[HSE06@PBE] Cd2SeTe2Zn(11-20) slab (P3m1), 8.8 Å film: calculated Eg (direct) = 2.158 eV
[DFT-PBE] Zn5S2SeTe2 (Imm2), (010) surface, 8.2 Å film: calculated Eg (direct) = 1.419 eV
[PBE+D3(BJ)] CO2(0001) slab (P3121), 7.7 Å film: calculated Eg (direct) = 5.596 eV
[HSE06@PBE] BN (F-43m), (110) surface, 7.7 Å film: calculated Eg (direct) = 4.634 eV; vs experimental value: BN (hexagonal (h-BN), P63/mmc): smallest direct gap = 6.45 eV (film, doped, 300 K, photocurrent excitation spectroscopy)
[HSE06@PBE] HfSSe3Zr (Pm), two-dimensional crystal, 2 layers: calculated Eg (direct) = 1.306 eV
[HSE06@PBE] CdHgTe3Zn(010) slab (Imm2), 6.7 Å film: calculated Eg (direct) = 1.870 eV
[DFT-HSE06] Bi2GeTe4 (R-3m): calculated Eg (direct) = 0.875 eV; vs experimental value: band gap = 0.23 eV
[HSE06@PBE] Zn2SSe (R3m): calculated Eg (direct) = 2.598 eV